Calculated properties

When Mg2Zn2Se3Te (space group Cm) is calculated with HSEsol, the calculated electronic band gap is 2.39 eV.
When Na2Pd3O4 (space group Immm, #71) is calculated with hybrid DFT (HSE06), the calculated electronic band gap is 1.96 eV.
When chalcopyrite AgGaSe2 is calculated with PBE0, the calculated electronic band gap is 2.02 eV. In the lab, AgGaSe2 (I-42d) shows a band gap of 1.83 eV.
We ran hybrid DFT (HSE06) on RbNaTeBr6 (space group P312, #149) and found that its calculated electronic band gap is 3.35 eV.
When LuGaTe3 (space group Cmc21, #36) (in the unit cell of ScGaTe3) is calculated with HSE06+D3(BJ), the calculated electronic band gap is 0.82 eV.
We ran ωB97X on SeO2 (space group Ima2, #46) and found that its calculated electronic band gap is 8.94 eV.
When TiNb2Al2 (space group P4/mbm, #127) (in the unit cell of TiMo2Al2) is calculated with HSEsol+SOC, the calculated electronic band gap is 0.00 eV.
We ran r²SCANh on β-Ge3N4 (space group P63/m) (at 10 GPa) and found that its calculated electronic band gap is 4.09 eV.
We ran N12-SX on Zr2AgGa (space group Fm-3m, #225) and found that its calculated electronic band gap is 0.00 eV.
When zincblende MgSe (space group F-43m, #216) (+1.5% (001) biaxial strain) is calculated with RS-DDH, the calculated electronic band gap is 4.09 eV. In the lab, unstrained MgSe (zinc blende, F-43m) shows a band gap of 4.05 eV (300 K).
We ran DFT (PBEsol) on CaSrSb2As2 (space group Pm, #6) and found that its calculated electronic band gap is 0.00 eV.
We ran HSE12s+SOC on Cd2Sn2SeTe3 (space group R3m) and found that its calculated electronic band gap is 0.00 eV.
When PdIn2 (space group R-3m, #166) (in the unit cell of AgIn2) is calculated with hybrid DFT (HSE06), the calculated electronic band gap is 0.00 eV.
We ran HLE17 on MgYGaO4 (space group Imma, #74) (in the unit cell of MgScGaO4) and found that its calculated electronic band gap is 3.92 eV.
We ran HISS on Hf6N2O (space group P-31m, #162) (2.5 GPa) and found that its calculated electronic band gap is 0.00 eV.
When NiAl (space group P6/mmm, #191) is calculated with r²SCAN-L, the calculated electronic band gap is 0.00 eV. Measurements on NiAl (CsCl structure, Pm-3m) find a band gap of 0 eV (metallic, no gap).
We ran optB88-vdW on TiSnPtSe6 (space group P3m1) and found that its calculated electronic band gap is 0.00 eV.
We ran hybrid DFT (HSE06) on LaAlO3 (space group P21/m, #11) and found that its calculated electronic band gap is 5.93 eV. Experiment gives LaAlO3 (R-3c) a band gap of 5.6 eV (single crystal, optical measurement).
We ran BEEF-vdW on ZrCo2Sn (space group I4/mmm, #139) and found that its calculated electronic band gap is 0.00 eV.
When In5Al2As4Bi3 (space group R3m, #160) (in the unit cell of In5Al2As4Sb3) is calculated with hybrid DFT (HSE06), the calculated electronic band gap is 0.00 eV.
We ran N12-SX on HfCo3B (space group Pm-3m, #221) and found that its calculated electronic band gap is 0.00 eV.
We ran DFT (PBEsol) on AlB4P4Sb (space group I-4, #82) and found that its calculated electronic band gap is 0.98 eV.
When In2Ga2SSe3 (space group Pm, #6) (-2% (001) biaxial strain) is calculated with HLE17, the calculated electronic band gap is 1.59 eV.
We ran hybrid DFT (HSE06) on Ga5Al3Sb4As4 (space group Amm2, #38) (under uniaxial strain of -1.5% in the [100] direction) and found that its calculated electronic band gap is 0.87 eV.